InAgK2Sb2 [#72]; r²SCAN+rVV10; average volume per atom: 31 Å³/atom
SnCa2GeTe4 [#8]; r²SCAN+rVV10; average volume per atom: 31 Å³/atom
Ni2BaP8 [#225]; r²SCAN; average volume per atom: 19 Å³/atom
boron oxide (B2O3) [#199]; r²SCAN; average volume per atom: 44 Å³/atom; vs observed: B2O3 (P3121): volume 9.05 Å³/atom (diffraction)
Co2V3PN [#156]; r²SCAN; average volume per atom: 12 Å³/atom
ScAsS3 [P21/m]; r²SCAN; average volume per atom: 22 Å³/atom
BeGeP2 [Pmc21]; r²SCAN; average volume per atom: 18 Å³/atom
WTa4Ti4Hf [#83], no spin; r²SCAN; average volume per atom: 18 Å³/atom
Ni5CoFe2 [#139]; r²SCAN; average volume per atom: 11 Å³/atom
Ga4HgP4Se [#160]; r²SCAN; average volume per atom: 22 Å³/atom
Sc3MgIr4 [Im-3m]; r²SCAN; average volume per atom: 16 Å³/atom
RhPd3Ca6O12 [#2]; r²SCAN; average volume per atom: 13 Å³/atom